When Hf6AlSiC4 [P-6m2] is calculated with PET-OMat-S (machine-learned potential), the Hill-averaged shear modulus G<sub>H</sub> is 116.1 GPa, the isotropic Young's modulus in the Voigt–Reuss–Hill (VRH) scheme is 283.1 GPa, the stiffness matrix element C11 is 324.2 GPa, the stiffness matrix element C12 is 90.76 GPa, the stiffness matrix element C13 is 92.03 GPa and the stiffness matrix element C33 is 317.5 GPa.
We ran r2SCAN on Ru<sub>2</sub>GdSi<sub>2</sub> [I4/mmm] and found that its net magnetization is 1.44 μB/atom. As measured, it has a saturation moment per atom of 1.4 μB (ThCr2Si2-type tetragonal, forced ferromagnetic, single crystal, 5 K, magnetization).
When Ag [Fm-3m] is calculated with PBEsol, the cell volume per atom is 16.6 Å3/atom. In the lab, Ag (Fm-3m) shows a volume of 17.05 Å³/atom (293 K, diffraction).
When Ga<sub>4</sub>Mn [Im-3m] is calculated with r2SCAN, the maximum spin magnetic moment on a single atom is 1.901 μ_B. As measured, it has an ordered moment of 0.8 μB (for Mn, at 1.5 K, by neutron powder diffraction, on a polycrystal).
When HfN [P63/mmc] is calculated with PBE, the mean density of states in a window of roughly ±0.2 eV centred on E<sub>F</sub> is 0.364 states/eV per atom and the average Fermi velocity is 5.671 10⁵ m/s.
We ran PBE on Cd<sub>5</sub>Se<sub>2</sub>Te<sub>3</sub> [R3m] (under +2.25% shear between [1-100] and [11-20]) and found that its total energy per atom referenced to zero strain is 0.843 meV/atom and its shear component of the stress tensor is 0.355 GPa.
We ran PBE+D3(BJ) on W3MoSe12 [P4] (at 4 GPa) and found that its unit-cell edge length a is 6.255 Å, its lattice constant c is 9.903 Å, its mass per unit volume is 6.836 g cm⁻³, its average nearest-neighbor distance ⟨d<sub>NN</sub>⟩ is 2.360 Å, its d<sub>min</sub>(W–first shell) is 2.266 Å and its longest W–neighbour distance in the first coordination sphere is 2.453 Å.
We ran rev-vdW-DF2 on WMoO6 [Pmn21] (-1% biaxial strain in the (010) plane) and found that its cell volume per atom is 12.7 Å3/atom.
When BaSrRu2O6 [P4/mmm] (-1.5% biaxial strain in the (001) plane) is calculated with PBE, the cell volume per atom is 12.6 Å3/atom.
We ran r²SCAN+D3(BJ) on Al<sub>2</sub>GaInO<sub>6</sub> [R3] and found that its cell volume per atom is 9.7 Å3/atom.
When 27R-SiC is calculated with PET-MAD-S 1.6 (machine-learned potential), the cell volume per atom is 10.4 Å3/atom. Experimentally, SiC (R3m) has a volume of 10.34 Å³/atom (27-layer polytype, diffraction).
When TiWO<sub>4</sub> [P2<sub>1</sub>/c] (under uniaxial strain of +2% in the [100] direction) is calculated with PBEsol, the mean density of states in a window of roughly ±0.4 eV centred on E<sub>F</sub> is 0.549 states/eV per atom.
We ran MACE-MPA-0+D3(BJ) (machine-learned potential) on LuYO<sub>3</sub> [R32] and found that its cell volume per atom is 14.0 Å3/atom.
When TaNbP2 [Imm2] (+0.5% uniaxial strain along [100]) is calculated with MACE-MPA-0 (machine-learned potential), the total energy per atom referenced to zero strain is 0.367 meV/atom and the uniaxial stress (tension positive) is 1.508 GPa.
When ReMn5Pt2 [P4/mmm] (+1.5% biaxial strain in the (001) plane) is calculated with PBE, the mean density of states in a window of roughly ±0.2 eV centred on E<sub>F</sub> is 0.902 states/eV per atom, the spin polarization ratio near the Fermi energy is -7.55 %, the maximum spin magnetic moment on a single atom is 3.240 μ_B and the total energy per atom referenced to zero strain is 5.899 meV/atom.
We ran PET-MAD-S 1.6 (machine-learned potential) on MgPbRb<sub>2</sub>Br<sub>6</sub> [P4/mmm] (under an applied pressure of 1.5 GPa) and found that its cell volume per atom is 34.3 Å3/atom.
We ran PBE on Zn<sub>2</sub>Hg<sub>2</sub>CdS<sub>5</sub> [Imm2] ((010) plane strained biaxially by +1.5%) and found that its hole effective mass (harmonic mean over directions) is 0.198 m_0, its total energy per atom referenced to zero strain is 2.852 meV/atom and its mean biaxial stress (tension positive) is 1.377 GPa.
When AlScN<sub>2</sub> [P3m1] ([11-20] axis strained by +3.6%, remaining dimensions unchanged) is calculated with HSE06, the calculated minimum vertical band gap is 4.322 eV.
We ran PBE+D3(BJ) on TiMoS<sub>4</sub> [P-3m1] ((0001) plane strained biaxially by +1.5%) and found that its total energy per atom referenced to zero strain is 5.346 meV/atom and its mean biaxial stress (tension positive) is 3.460 GPa.
When ReW<sub>2</sub>O<sub>9</sub> [Cmmm] is calculated with PET-OMat-S (machine-learned potential), the bulk modulus K is 222 GPa.
When TiO<sub>2</sub> [P3<sub>2</sub>21] is calculated with PET-OMAD-S (machine-learned potential), the cell volume per atom is 19.6 Å3/atom. In experiments on TiO2 (P42/mnm), the volume is 10.38 Å³/atom (diffraction).
We ran r2SCAN on CsNbO3 [Amm2] and found that its calculated E<sub>g</sub> is 4.17 eV.
We ran MACE-MPA-0 (machine-learned potential) on MnCuSb [I-4m2] and found that its cell volume per atom is 19.0 Å3/atom.
We ran PBE on ZnMg<sub>2</sub>O<sub>3</sub> [I4/mmm] ((001) plane strained biaxially by -0.75%) and found that its total energy per atom referenced to zero strain is 1.153 meV/atom and its mean biaxial stress (tension positive) is -2.047 GPa.